Calculated properties

compound	symmetry	system	functional	result	experiment
Cu2RhPt	P4mm	-	r²SCAN	density of states within about 0.2 eV of the Fermi level 1.123 states/eV per atom; mean Fermi velocity 2.955 10⁵ m/s; shear modulus (Hill average) 77.02 GPa; Young's modulus (Hill average) 206.0 GPa; elastic constant C11 335.2 GPa; elastic constant C12 141.3 GPa	-
hcp elemental magnesium	P63/mmc	-	PBE	density of states within about 0.2 eV of the Fermi level 0.406 states/eV per atom; mean Fermi velocity 9.223 10⁵ m/s	-
B11 TiCu	-	at 3 GPa	PBE	density of states within about 0.2 eV of the Fermi level 0.586 states/eV per atom; mean Fermi velocity 3.882 10⁵ m/s	-
C11b Ti2Pd	-	-	LDA	density of states within about 0.2 eV of the Fermi level 0.614 states/eV per atom; mean Fermi velocity 4.150 10⁵ m/s	-
O1-lithium titanium disulfide	-	+0.8% biaxial strain in the (11-20) plane	PBE	density of states within about 0.2 eV of the Fermi level 0.540 states/eV per atom; mean Fermi velocity 3.517 10⁵ m/s; Drude plasma energy (mean over directions) 3.637 eV; resistivity times mean free path, ρλ (mean over directions) 15.01 10⁻¹⁶ Ω m²; energy relative to the unstrained cell 1.018 meV/atom; mean in-plane stress, positive in tension 1.162 GPa	-
Ta3Ni	Pm-3m	-	SCAN	density of states within about 0.2 eV of the Fermi level 1.124 states/eV per atom; mean Fermi velocity 3.742 10⁵ m/s	-
NbSiAs	P4/nmm	-3.6% biaxial strain in the (001) plane	r²SCAN	density of states within about 0.2 eV of the Fermi level 0.186 states/eV per atom; energy relative to the unstrained cell 51.31 meV/atom; mean in-plane stress, positive in tension -14.81 GPa	-
B2 MgAg	-	-	r²SCAN	density of states within about 0.2 eV of the Fermi level 0.276 states/eV per atom; mean Fermi velocity 13.37 10⁵ m/s; shear modulus (Hill average) 31.12 GPa; Young's modulus (Hill average) 81.35 GPa; elastic constant C11 87.95 GPa; elastic constant C12 61.43 GPa	C11 = 83.8 GPa (single crystal, 300 K, ultrasonic pulse-echo), C12 = 56 GPa (B2, single crystal, 298 K)
A15 V3Sn	Pm-3n	-	PBE+SOC	density of states within about 0.2 eV of the Fermi level 1.475 states/eV per atom	-
Al	Fm-3m	-	RPBE	density of states within about 0.2 eV of the Fermi level 0.411 states/eV per atom; Drude plasma energy (mean over directions) 12.47 eV; resistivity times mean free path, ρλ (mean over directions) 5.017 10⁻¹⁶ Ω m²	plasma energy = 15.2 eV (from fit of measured dielectric function to free-electron model, optical), product of resistivity and mean free path = 7.6 10⁻¹⁶ Ω m² (single crystal, by Fuchs' model, residual resistivity against thickness)
delta-Pd2Al3	P-3m1	-	r²SCAN	density of states within about 0.2 eV of the Fermi level 0.215 states/eV per atom; Drude plasma energy (mean over directions) 5.942 eV; Drude plasma energy (in the basal plane) 6.317 eV; Drude plasma energy (along c) 5.108 eV; resistivity times mean free path, ρλ (mean over directions) 14.44 10⁻¹⁶ Ω m²; resistivity times mean free path, ρλ (in the basal plane) 12.85 10⁻¹⁶ Ω m²	-
Nb3TaN4	P-6m2	on the lattice of Nb3VN4	PBEsol	density of states within about 0.2 eV of the Fermi level 0.184 states/eV per atom	-
hexagonal close-packed yttrium	-	-	r²SCAN	density of states within about 0.2 eV of the Fermi level 1.811 states/eV per atom; mean Fermi velocity 2.827 10⁵ m/s	-
TiMoGe4	P4/mmm	-	WC	density of states within about 0.2 eV of the Fermi level 0.384 states/eV per atom	-
MgNiSb	F-43m	on the lattice of MgPdSb	LAK	density of states within about 0.2 eV of the Fermi level 0.576 states/eV per atom; mean Fermi velocity 5.890 10⁵ m/s; largest spin moment on one atom 0.000 μB	-
elemental rubidium	I4/mmm	-	r²SCAN	density of states within about 0.2 eV of the Fermi level 0.819 states/eV per atom; mean Fermi velocity 8.243 10⁵ m/s; energy relative to the bcc structure 0.03 meV/atom	-